DFT results

Formula  Symmetry  Theory  Remark  Theoretical smallest direct gap [eV]  lab value
ordered RuGe0.5Si0.5  P21  PBE0@PBE  doubtful: the k-points may have missed a band edge, or a crossing of bands  0.987  RuGe0.5Si0.5 (alloy, P213): band gap = 0.2 eV (electrical transport)